Simulation summary

With DFT (r2SCAN), we obtain for alpha-UO₃ in P3̄m1 a volume per atom of 12.8 Å³ per atom. Experiment gives UO3 (Pm-3m) a volume of 17.82 Å³/atom (diffraction).
Calculations on CaAc₃H₁₁ in R3m with DFT (r2SCAN) yield a volume per atom of 13.1 Å³ per atom.
With r²SCAN+rVV10, we obtain for ScAu4 in I4/m a volume per atom of 17.4 Å³ per atom.
With DFT (r2SCAN), we obtain for C16 Zr2Ni in I4/mcm a volume per atom of 18.3 Å³ per atom. In the lab, it shows a volume of 18.32 Å³/atom (diffraction).
Calculations on NaLuTe2 in P-3m1 with DFT (r2SCAN) yield a volume per atom of 30.9 Å³ per atom.
Calculations on HfV₂Ru₅Ge₂ in R3̄m with DFT (r2SCAN) yield a volume per atom of 14.0 Å³ per atom.
Calculations on LaGaAl in P-6m2 with DFT (PBEsol) yield a volume per atom of 23.8 Å³ per atom.
Calculations on LiZn4Po5 in I-4 with r²SCAN+rVV10 yield a volume per atom of 31.0 Å³ per atom.
Calculations on Sc₂Ni in P6̄2m with DFT (r2SCAN) yield a volume per atom of 18.8 Å³ per atom.
With r²SCAN+rVV10, we obtain for ZnGeWO₆ in P312 a volume per atom of 9.9 Å³ per atom.
With DFT (PBE), we obtain for KNi₂P₂ in I4/mmm a volume per atom of 19.0 Å³ per atom.
Calculations on Zr₂SiAs₃ in Pmc2₁ with DFT (r2SCAN) yield a volume per atom of 18.6 Å³ per atom.